Calculated properties

1. SrO2 (strontium peroxide) in Immm, #71: DFT (PBEsol) volume per atom 15.0 Å^3/atom [measured: SrO2 (I4/mmm): volume = 13.76 Å³/atom (diffraction)]
2. ordered CdS0.25Se0.75 in R3m, #160, (0001) biaxial strain, ε = +1%: HSE06 hybrid DFT volume per atom 28.4 Å^3/atom
3. ZnCuIr2 in C2/m, #12: PET-OMat-S (machine-learned potential) volume per atom 13.9 Å^3/atom
4. Ga2Al4N5P in P3m1: BEEF-vdW volume per atom 12.4 Å^3/atom
5. Ta6O in C2/m, #12: r2SCAN meta-GGA volume per atom 16.3 Å^3/atom
6. GaAlIn4N6 in Pm, #6: r2SCAN meta-GGA volume per atom 13.9 Å^3/atom
7. Pt2Ru4NbTa in I4/mmm, #139: r2SCAN meta-GGA volume per atom 14.8 Å^3/atom
8. ZnAu2Sc2Mg3 in P-4m2, #115: HSE06 hybrid DFT volume per atom 18.8 Å^3/atom
9. Pt2Ti2GeSi in R3m, #160, (0001) biaxial strain, ε = -2%: r2SCAN meta-GGA volume per atom 16.8 Å^3/atom
10. Co2PdSn4 in R-3m, +0.75% biaxial strain in the (0001) plane: r2SCAN+SOC volume per atom 18.9 Å^3/atom
11. GaAl2P2As in P3m1: DFT (PBEsol) volume per atom 21.1 Å^3/atom
12. LuHTeSe in Pm, #6: PET-MAD-S 1.6+D3(BJ) (machine-learned potential) volume per atom 25.3 Å^3/atom
13. Ga3BP4 in Cm, #8: GAM volume per atom 18.3 Å^3/atom
14. BiRuZrLi in F-43m, #216: HSE06 hybrid DFT volume per atom 17.1 Å^3/atom
15. Mo3NbTaHf in Cmm2, #35: HSE03 volume per atom 17.1 Å^3/atom
16. Al5PAs4 in Imm2: r2SCAN meta-GGA volume per atom 22.4 Å^3/atom
17. L12 Pd3Fe, under 2.5 GPa pressure: r2SCAN meta-GGA volume per atom 14.2 Å^3/atom
18. Zn2Cd6SSe7 in P3m1, #156, (0001) biaxial strain, ε = +4.5%: r2SCAN+SOC volume per atom 28.3 Å^3/atom
19. AlYLaCd in F-43m, #216: rev-vdW-DF2 volume per atom 27.0 Å^3/atom
20. anti-CdI2-type dititanium oxide in P-3m1, #164: DFT-LDA volume per atom 11.6 Å^3/atom
21. GaCdRbBr6 in P312, #149: r2SCAN meta-GGA volume per atom 35.3 Å^3/atom
22. SrPd2SiSb in I4mm: DFT (PBEsol) volume per atom 20.4 Å^3/atom
23. cadmium silicon phosphide chalcopyrite: HSE06 hybrid DFT volume per atom 21.2 Å^3/atom
24. ScLaPt2Al2 in P-3m1: DFT (PBEsol) volume per atom 19.7 Å^3/atom
25. HgPd5 in Cmmm, #65: DFT-LDA volume per atom 15.0 Å^3/atom
26. Ca2Sn3O8 in C2/m, +1% uniaxial strain along [010]: optB88-vdW volume per atom 14.4 Å^3/atom
27. YLa2Al in I-4m2, #119: r2SCAN+SOC volume per atom 29.7 Å^3/atom
28. In2PdF6 in Fm-3m, #225: SevenNet-l3i5 (machine-learned potential) volume per atom 15.7 Å^3/atom
29. CaH2 (calcium hydride) in Fm-3m, #225: PET-OMAD-S (machine-learned potential) volume per atom 12.7 Å^3/atom [measured: CaH2 (Pnma): volume = 11.98 Å³/atom (diffraction)]
30. CuScCaTe3 in P2_1/m, #11: r2SCAN+rVV10 volume per atom 26.9 Å^3/atom
31. Cu4Hg in I4/m, #87: PET-OMat-S (machine-learned potential) volume per atom 13.8 Å^3/atom
32. In3Te4 in R-3m, #166, uniaxially strained by +0.75% along [1-100]: rVV10 volume per atom 32.5 Å^3/atom